{"formula": "SrCuSnO4", "sg": "I4mm", "xc": "DFT-PBEsol", "calculated density [g/cc]": 6.329, "mean NN distance [Å]": 2.072, "cell parameter a [Å]": 3.798, "c [Å]": 12.15, "average nearest-neighbor distance at the 4-coordinate Sr site [Å]": 2.440}
{"formula": "Ni", "sg": "Fm-3m", "case": "-1.5% biaxial strain in the (001) plane", "xc": "DFT-PBE", "calculated density [g/cc]": 9.075, "mean NN distance [Å]": 2.451, "shortest center-to-vertex distance in the Ni coordination polyhedron [Å]": 2.451, "longest Ni–neighbour distance in the first coordination sphere [Å]": 2.490, "ε⊥ (normal to the (001) plane) [%]": 1.658, "experiment": "unstrained Ni (Fm-3m): density = 8.9 g/cm³ (fibre)"}
{"formula": "KCrP2O7", "sg": "C2", "xc": "DFT-PBEsol", "calculated density [g/cc]": 2.679, "mean NN distance [Å]": 1.681, "cell parameter a [Å]": 7.041, "b-axis length [Å]": 8.234, "c [Å]": 5.699, "angle between the a and c axes of the conventional cell [°]": 96.13}
{"formula": "SnZnS2", "sg": "R-3m", "xc": "rev-vdW-DF2", "calculated density [g/cc]": 4.130, "mean NN distance [Å]": 2.467, "cell parameter a [Å]": 3.848, "c [Å]": 46.70, "average S-site bond length (first coordination sphere) [Å]": 2.945}
{"formula": "face-centered cubic Ta", "xc": "DFT-PBE", "calculated density [g/cc]": 15.94, "mean NN distance [Å]": 2.987, "cell parameter a [Å]": 4.224, "shortest Ta nearest-neighbor distance [Å]": 2.987, "experiment": "Ta (bcc, Im-3m): density = 16.65 g/cm³"}
{"formula": "SnGe3Te4", "sg": "Pm", "xc": "rev-vdW-DF2", "calculated density [g/cc]": 6.046, "mean NN distance [Å]": 2.814, "cell parameter a [Å]": 4.573, "b-axis length [Å]": 4.269, "c [Å]": 11.92, "angle between the a and c axes of the conventional cell [°]": 91.13}
{"formula": "ordered Ta1.5Nb1.5C2", "sg": "P3m1", "xc": "DFT (LDA)", "calculated density [g/cc]": 11.26, "mean NN distance [Å]": 2.147, "cell parameter a [Å]": 3.099, "c [Å]": 15.42, "average Ta-site bond length (first coordination sphere) [Å]": 2.173}
{"formula": "CsCl-type MnAu", "xc": "DFT-PBE", "calculated density [g/cc]": 12.78, "mean NN distance [Å]": 2.770, "cell parameter a [Å]": 3.199, "average nearest-neighbor distance at the 8-coordinate Au site [Å]": 2.770, "experiment": "a = 3.255 Å (β, CsCl type)"}
{"formula": "orthorhombic PdSe2", "sg": "Pbca", "xc": "rVV10", "calculated density [g/cc]": 6.904, "mean NN distance [Å]": 2.525, "cell parameter a [Å]": 6.304, "b-axis length [Å]": 6.326, "c [Å]": 6.378, "average nearest-neighbor distance at the 3-coordinate Se site [Å]": 2.586, "experiment": "density = 6.77 g/cm³ (distorted pyrite-type orthorhombic), a = 5.741, b = 5.866, c = 7.691 Å (powder, on the paper's own axes)"}
{"formula": "cubic GeSe", "xc": "DFT-PBEsol", "calculated density [g/cc]": 5.873, "mean NN distance [Å]": 2.778, "cell parameter a [Å]": 5.555, "average nearest-neighbor distance at the 6-coordinate Ge site [Å]": 2.778, "experiment": "a = 5.73 Å (high-temperature cubic B1); GeSe (orthorhombic, Pnma): density = 5.52 g/cm³"}
{"formula": "ordered RbTa0.5Nb0.5O3", "sg": "Pmm2", "xc": "DFT-PBEsol", "calculated density [g/cc]": 5.619, "mean NN distance [Å]": 2.081, "cell parameter a [Å]": 3.830, "b-axis length [Å]": 7.658, "c [Å]": 5.450, "average nearest-neighbor distance at the 12-coordinate Rb site [Å]": 3.189}
{"formula": "ordered Hf0.5Zr0.5Si2N4", "sg": "Pm", "xc": "DFT-PBEsol", "calculated density [g/cc]": 4.791, "mean NN distance [Å]": 1.778, "cell parameter a [Å]": 7.784, "b-axis length [Å]": 3.058, "c [Å]": 7.902, "angle between the a and c axes of the conventional cell [°]": 114.5}
{"formula": "Nb4CN3", "sg": "Pmn21", "xc": "DFT-PBE", "calculated density [g/cc]": 8.160, "mean NN distance [Å]": 2.203, "cell parameter a [Å]": 3.013, "b-axis length [Å]": 11.03, "c [Å]": 5.212}
{"formula": "fluorite-type AuGa2", "xc": "DFT-PBEsol", "calculated density [g/cc]": 9.848, "mean NN distance [Å]": 2.641, "cell parameter a [Å]": 6.099, "average nearest-neighbor distance at the 4-coordinate Ga site [Å]": 2.641, "experiment": "a = 6.075 Å (fluorite type)"}
{"formula": "PbGe3", "sg": "P-6m2", "xc": "DFT-PBEsol", "calculated density [g/cc]": 6.545, "mean NN distance [Å]": 2.513, "cell parameter a [Å]": 4.220, "c [Å]": 13.98, "average nearest-neighbor distance at the 4-coordinate Pb site [Å]": 2.736}
{"formula": "GaScAlN3", "sg": "Imm2", "xc": "DFT (LDA)", "calculated density [g/cc]": 5.354, "mean NN distance [Å]": 2.053, "cell parameter a [Å]": 2.978, "b-axis length [Å]": 4.307, "c [Å]": 8.883, "average nearest-neighbor distance at the 6-coordinate Ga site [Å]": 2.119}
{"formula": "Ta2W2C3N", "sg": "Fmm2", "xc": "DFT-PBE", "calculated density [g/cc]": 14.81, "mean NN distance [Å]": 2.208, "cell parameter a [Å]": 5.733, "b-axis length [Å]": 5.932, "c [Å]": 10.28, "average nearest-neighbor distance at the 6-coordinate Ta site [Å]": 2.254}
{"formula": "TiVSi4", "sg": "F222", "xc": "DFT (LDA)", "calculated density [g/cc]": 4.535, "mean NN distance [Å]": 2.472, "cell parameter a [Å]": 4.628, "b-axis length [Å]": 7.999, "c [Å]": 8.354, "average nearest-neighbor distance at the 10-coordinate V site [Å]": 2.597}
{"formula": "BaCrSb2", "sg": "I4/mmm", "xc": "DFT-PBE", "calculated density [g/cc]": 5.901, "mean NN distance [Å]": 3.044, "cell parameter a [Å]": 4.410, "c [Å]": 25.05, "average nearest-neighbor distance at the 4-coordinate Cr site [Å]": 2.750}
{"formula": "K3BiCl6", "sg": "Fm-3m", "xc": "DFT-r2SCAN", "calculated density [g/cc]": 2.528, "mean NN distance [Å]": 2.970, "cell parameter a [Å]": 11.23, "average nearest-neighbor distance at the 6-coordinate Bi site [Å]": 2.690}
{"formula": "MgSnS2", "sg": "P-6m2", "xc": "rev-vdW-DF2", "calculated density [g/cc]": 2.937, "mean NN distance [Å]": 2.508, "cell parameter a [Å]": 4.024, "c [Å]": 16.70, "average nearest-neighbor distance at the 3-coordinate Mg site [Å]": 2.337}
{"formula": "β-AgMgSb", "xc": "DFT-PBE", "calculated density [g/cc]": 6.177, "mean NN distance [Å]": 2.948, "cell parameter a [Å]": 4.426, "c [Å]": 6.970, "average nearest-neighbor distance at the 9-coordinate Ag site [Å]": 3.043}
{"formula": "NbSi2C3", "sg": "Imm2", "xc": "DFT-PBE", "calculated density [g/cc]": 4.369, "mean NN distance [Å]": 1.938, "cell parameter a [Å]": 3.143, "b-axis length [Å]": 9.773, "c [Å]": 4.582, "average nearest-neighbor distance at the 4-coordinate Nb site [Å]": 2.114}
{"formula": "TiTaMoCo9", "sg": "P4mm", "xc": "DFT-PBEsol", "calculated density [g/cc]": 10.59, "mean NN distance [Å]": 2.483, "cell parameter a [Å]": 3.551, "c [Å]": 10.64, "average nearest-neighbor distance at the 12-coordinate Mo site [Å]": 2.492}